trigonal In5BN4P2 (space group No. 156), -2% biaxial strain parallel to (0001); PBEsol; lattice parameter a 3.475 Å; lattice constant c 18.24 Å; D_calc 6.120 g/cm^3; mean distance to the closest neighbouring atom 2.062 Å; shortest N–neighbor distance in the first coordination shell 1.545 Å; d_max from N to its first coordination shell 2.164 Å
In3NPAs (space group Cm), -0.8% uniaxial strain along [001]; PBE; lattice parameter a 13.49 Å; b-axis lattice constant 4.051 Å; lattice constant c 5.636 Å; D_calc 5.509 g/cm^3; mean distance to the closest neighbouring atom 2.344 Å; shortest P–neighbor distance in the first coordination shell 2.552 Å
hexagonal CuAl (space group No. 187); MACE-MPA-0 (machine-learned potential); formation energy per atom -0.14 eV atom⁻¹; vs measured: CuAl (η2, C2/m): formation enthalpy -39.9 kJ/mol
hexagonal Ru3LaSi2 (space group No. 191); PBEsol; D_calc 8.448 g/cm^3; mean distance to the closest neighbouring atom 2.555 Å; lattice parameter a 5.611 Å; lattice constant c 3.592 Å; ⟨d⟩ from the La site to its 20 NNs 3.330 Å; vs measured: a = 5.676, c = 3.558 Å (powder XRD at room temperature)
trigonal ZnMgO2 (space group No. 156), under biaxial strain of +2% in the (0001) plane, other dimensions fixed; PET-OMat-S (machine-learned potential) (remark: without LO-TO splitting); highest Γ-point phonon frequency 490 1/cm
anatase-type ZrO2 (space group I41/amd), +1.5% biaxial strain in the (001) plane; HSE06@PBE; calculated lowest direct band-gap energy E_dir 5.972 eV; vs measured: unstrained ZrO2 (monoclinic, P21/c): smallest direct gap 5.3 eV (electron energy loss spectroscopy)
trigonal GaCu2YO4 (space group No. 164), in the ScCu2GaO4 lattice; GW (G0W0@PBE); calculated band gap 2.37 eV
κ-Al2O3; r²SCAN (remark: doubtful); hole conductivity effective mass (directional harmonic mean) 4.969 mₑ
3C-SiC (space group F-43m), -0.5% uniaxial strain along [001]; PET-OMAD-S (machine-learned potential); volume 10.3 A^3/atom; vs measured: unstrained SiC (F-43m): volume 10.35 Å³/atom (diffraction)
Au3Bi3In2Sn (space group P3m1), +3% biaxial strain in the (0001) plane; revPBE+D3(BJ); calculated band gap 0.00 eV
monoclinic AlGa5N6 (space group No. 8), pressurized to 2.5 GPa; PBE; lattice parameter a 11.75 Å; b-axis lattice constant 3.188 Å; lattice constant c 7.576 Å; D_calc 5.573 g/cm^3; mean distance to the closest neighbouring atom 1.936 Å; shortest Ga–neighbor distance in the first coordination shell 1.948 Å
cubic SbRb3 (space group No. 225), in the SbK3 lattice; PBE+D3(BJ); calculated lowest direct band-gap energy E_dir 1.452 eV; vs measured: SbRb3 (cubic, Li3Bi type, Fm-3m): band gap 1.0 eV (p-type)
Al4TiC4 (space group P-3m1); SevenNet-l3i5 (machine-learned potential); incompressibility 168 GPa
trigonal Cd2STe (space group No. 156); PET-OMat-S (machine-learned potential); volume 31.0 A^3/atom
beta-Sn (space group No. 141); PET-OMat-S (machine-learned potential) (remark: without LO-TO splitting); highest Γ-point phonon frequency 114 1/cm; vs measured: highest zone-centre phonon 132.5 cm⁻¹ (β-Sn, Γ5 mode, neutron scattering)
trigonal Sn3Ge4Si5 (space group No. 156); PET-OMAD-S (machine-learned potential); incompressibility 63 GPa
cubic NiVP (space group No. 216), applied [001]–[110] shear of +1.2%; PBEsol; mean distance to the closest neighbouring atom 2.322 Å; shortest Ni–neighbor distance in the first coordination shell 2.320 Å; d_max from Ni to its first coordination shell 2.339 Å
orthorhombic SiGe (space group No. 51), pressurized to 6 GPa; GFN1-xTB (tight binding); volume 21.7 A^3/atom
tetragonal NbAlO4 (space group No. 115); PW91; formation energy per atom -2.66 eV atom⁻¹
monoclinic LaB3O6 (space group No. 5); PBE; D_calc 3.688 g/cm^3; mean distance to the closest neighbouring atom 1.481 Å; lattice parameter a 6.346 Å; b-axis lattice constant 6.073 Å; lattice constant c 6.665 Å; ⟨d⟩ from the La site to its 6 NNs 2.455 Å; vs measured: LaB3O6 (C2/c): density 4.2 g/cm³ (single crystal, X-ray density, X-ray diffraction)
orthorhombic SnZrSi2O8 (space group No. 71), -1.5% biaxial strain parallel to (001); PBEsol; hole conductivity effective mass (directional harmonic mean) 1.540 mₑ; energy difference ΔE with respect to the unstrained lattice 11.35 meV/atom; mean biaxial stress (tension positive) -11.83 GPa
monoclinic Nb2NAsO (space group No. 10), pressurized to 6 GPa; PBEsol; d_max from N to its first coordination shell 2.027 Å; relative change in volume ΔV/V0 -4.249 %
ZrHf2S6, two-dimensional (2D) nanosheet, in-plane strain: -0.75%, biaxial; GLLB-SC; hole conductivity effective mass (directional harmonic mean) 0.293 mₑ
GaIn3Se3S, two-dimensional (2D) nanosheet; PBEsol (remark: doubtful); EA 4.45 eV